Computed values

| formula | symmetry | system | method | remark | magnetization M [Bohr magnetons per atom] | experiment |
|---|---|---|---|---|---|---|
| cubic Mn3GaN | #221 | +1.6% biaxial strain parallel to (001), zero out-of-plane strain | DFT-PBEsol | - | 0.59 | - |
| orthorhombic WMnO4 | #65 | - | revPBE | - | 0.73 | - |
| monoclinic HgMnS2 | #8 | constrained to the CdMnS2 lattice | DFT-PBE | - | 0.00 | - |
| trigonal Mn2ZnTe3 | #164 | - | DFT (LDA) | - | 1.24 | - |
| L21 Ni2MnSi | - | - | DFT-PBEsol | - | 0.92 | - |
| IrCo3 | Pmm2 | - | DFT-PBE | - | 1.18 | - |
| cubic Co | #227 | - | DFT-PBE | - | 1.74 | Co (phase not stated): saturation moment per atom 1.72 μB (saturation, low temperature) |
| orthorhombic LaMnSi2 | #63 | -3% biaxial strain parallel to (100), zero out-of-plane strain | SCAN | - | 0.49 | LaMnSi2 (Cmcm): net moment 0.45 μB/atom (extrapolated to infinite field, at 4.2 K, by magnetic measurements, on a polycrystal) |
| LiYCo2F8 | I422 | - | DFT-r2SCAN | - | 0.00 | - |
| WMo4Re12Mn12 | I-43m | - | DFT-PBE | - | 0.00 | - |
| tetragonal PrLiOS | #129 | - | DFT-PBEsol | - | 0.50 | - |
| rhombohedral LiMg2Mn3O8 | #160 | - | DFT-r2SCAN | - | 0.57 | - |
| CoNiBr4 | - | isolated sheet, strained +0.75% along both in-plane axes | DFT (LDA) | - | 0.79 | - |
| Sc2FeAlO6 | C2/m | - | WC | doubtful | 0.24 | - |
| orthorhombic KNi2F7 | #65 | - | PBE+U | - | 0.00 | - |
| monoclinic Fe4PtNi3 | #12 | +1% equibiaxial strain in (001) | DFT-PBEsol | - | 1.60 | - |
| monoclinic Cr2F5 | #15 | - | DFT-HSE06 | - | 1.00 | - |
| rhombohedral RhCo | #166 | - | rSCAN | - | 1.39 | - |
| monoclinic CdMnTe2 | #8 | uniaxially strained by -1.5% along [100] | PBE+U | - | 0.00 | - |
| FeCuO4 | - | isolated sheet | DFT-PBEsol | - | 0.43 | - |
| cubic CrP | #225 | - | DFT-PBE | - | 1.38 | - |
| cubic KMnH3 | #221 | ferromagnetic order | DFT (LDA) | - | 0.74 | - |
| orthorhombic Na2CuCrF6 | #58 | - | DFT-r2SCAN | - | 0.30 | - |
| tetragonal CoCu2Al | #99 | - | DFT-PBEsol | - | 0.05 | - |
| orthorhombic FeCoMnNi | #47 | uniaxially strained by +2% along [100] | DFT-PBEsol | - | 1.06 | unstrained FeCoMnNi (fcc, Fm-3m): saturation moment per atom 0.19 μB (as-cast, not at 0 K) |
| monoclinic NiAlF5 | #12 | +0.8% equibiaxial strain in (001) | DFT-PBEsol | - | 0.00 | - |
| hexagonal Hf3Co3Ge2Si | #174 | - | DFT-PBE | doubtful | 0.07 | - |
| tetragonal CsMn2P2 | #139 | +0.8% equibiaxial strain in (001) | PW91 | - | 0.70 | - |
| orthorhombic VNF | #65 | constrained to the NbNF lattice | DFT-HSE06 | - | 0.33 | - |
| VCo3N | Pm-3m | - | RPBE | - | 0.97 | - |
| tetragonal SrLiMnAs2 | #119 | - | DFT-PBEsol | - | 0.75 | - |
| tetragonal CoAgAl2 | #123 | - | DFT (LDA) | - | 0.08 | - |